Simulation summary

cubic Ba2TaTiO6 (space group Fm-3m, No. 225) by SevenNet-l3i5 (machine-learned potential) => bulk modulus 144 GPa
hexagonal PdIrSi (space group P-62m, No. 189) by PET-OMat-S (machine-learned potential) => bulk modulus 211 GPa
trigonal In2AlP3 (space group P3m1, No. 156), on the lattice of In2AlAs3 by PET-OMAD-S+D3(BJ) (machine-learned potential) => bulk modulus 46 GPa
tetragonal TiHfCN (space group P4/mmm, No. 123) by GGA-PBE => bulk modulus 258 GPa
tetragonal BaSnO2 (space group P4mm, No. 99) by DFT-LDA => bulk modulus 73 GPa
RuCoPtIr (space group P4mm) by SevenNet-0 (machine-learned potential) => bulk modulus 161 GPa
orthorhombic TiTaW2 (space group Cmm2, No. 35) by EAM (force field) => bulk modulus 204 GPa
orthorhombic InGaNAs (space group Pmm2, No. 25) by PET-OMat-S (machine-learned potential) => bulk modulus 80 GPa
B2 IrAl by GGA-PBEsol => bulk modulus 249 GPa
cubic CuNi4FeS8 (space group F-43m, No. 216) by MACE-MPA-0 (machine-learned potential) => bulk modulus 110 GPa
YPtBi (space group F-43m) by r²SCAN => bulk modulus 97 GPa
tetragonal Ga3P2Sb (space group I-4m2, No. 119) by r²SCAN => bulk modulus 75 GPa
Ti4Pt3NiGe4 (space group R3m) by PET-OMat-S (machine-learned potential) => bulk modulus 148 GPa
OsPAs (space group Pmn21) by GGA-PBE => bulk modulus 187 GPa
rhombohedral Y2ScAlO6 (space group R-3, No. 148) by SevenNet-l3i5 (machine-learned potential) => bulk modulus 141 GPa
tetragonal NaAg2PS4 (space group I-42m, No. 121) by PET-OMat-S (machine-learned potential) => bulk modulus 42 GPa
HfWO4 (space group Pc) by PET-OMat-S (machine-learned potential) => bulk modulus 179 GPa
trigonal ScGaN2 (space group P3m1, No. 156) by SevenNet-0 (machine-learned potential) => bulk modulus 143 GPa
cubic Li6CdCl8 (space group Fm-3m, No. 225) by GGA-PBE => bulk modulus 28 GPa
InGaSe3 (space group P63/mmc) by PET-MAD-S 1.6 (machine-learned potential) => bulk modulus 63 GPa
trigonal Zr2TiN3 (space group P-3m1, No. 164) by GGA-PBEsol => bulk modulus 273 GPa
cubic Pb2TiSnO6 (space group Fm-3m, No. 225) by GGA-PBE => bulk modulus 159 GPa
tetragonal Th2SbO2I (space group P4mm, No. 99) by MACE-MPA-0 (machine-learned potential) => bulk modulus 118 GPa
rock-salt InN (space group Fm-3m), on the lattice of ZrN by PET-OMat-S (machine-learned potential) => bulk modulus 215 GPa [experiment: unstrained InN (rocksalt, Fm-3m): bulk modulus 170 GPa]
monoclinic Nb3V3S8 (space group Pm, No. 6) by MACE-MPA-0 (machine-learned potential) => bulk modulus 71 GPa
Rb3Sr (space group Pm-3m) by DFT-LDA => bulk modulus 5 GPa
h-ScN (space group P63/mmc) by PET-OMat-S+D3(BJ) (machine-learned potential) => bulk modulus 165 GPa [experiment: ScN (Fm-3m): bulk modulus 221 GPa (powder, synchrotron XRD in a diamond anvil cell to 53.9 GPa)]
KMnSb (space group P4/nmm) by GGA-PBEsol => bulk modulus 25 GPa
NiAu2AgSn4 (space group P2/m) by SevenNet-l3i5 (machine-learned potential) => bulk modulus 68 GPa
Na5Sb5P6H2 (space group Cm) by PET-OMat-S (machine-learned potential) => bulk modulus 21 GPa
rhombohedral Sb (space group R-3m, No. 166) by PET-OMAD-S (machine-learned potential) => bulk modulus 38 GPa [experiment: bulk modulus 40.4 GPa (piston-cylinder compression)]
In4GaAs3Sb2 (space group Cm) by PET-OMAD-S+D3(BJ) (machine-learned potential) => bulk modulus 54 GPa